According to PBEsol, TiNbFe4Sn2 in P4/mmm has a bulk modulus of 195 GPa. At the r2SCAN level, LuReN3 in No. 62 shows a bulk modulus of 279 GPa. According to PBEsol, NiPd2Cd in P4/mmm has a bulk modulus of 167 GPa. According to r2SCAN, Ca2La4Ni3N6 in I4mm has a bulk modulus of 114 GPa. At the r2SCAN level, Zr3Fe2CoO in Fd-3m shows a bulk modulus of 158 GPa. At the r2SCAN+rVV10 level, Rb2CuS2 in No. 71 shows a bulk modulus of 36 GPa. According to r2SCAN, WReN2 in No. 164 has a bulk modulus of 395 GPa. According to r2SCAN+rVV10, GeSeS in No. 24 has a bulk modulus of 25 GPa. In the lab, Nb3Ga (Pm-3n) shows a bulk modulus of 198 GPa (powder). According to r2SCAN, A15 Nb3Ga has a bulk modulus of 171 GPa. According to r2SCAN+U+rVV10, RbFe12Si16O48 in C2 has a bulk modulus of 63 GPa. According to r2SCAN+rVV10, Cu3Cd2Zn in No. 166 has a bulk modulus of 118 GPa. According to r2SCAN, YIn(BO3)2 in No. 148 has a bulk modulus of 160 GPa. At the r2SCAN+U level, Cu5CoSc6O13 in No. 38 shows a bulk modulus of 156 GPa. According to r2SCAN, YMoBO6 in P21 has a bulk modulus of 116 GPa. At the PBEsol level, SrC2 in No. 3 shows a bulk modulus of 64 GPa. At the r2SCAN level, Li2PdH2 in No. 139 shows a bulk modulus of 48 GPa.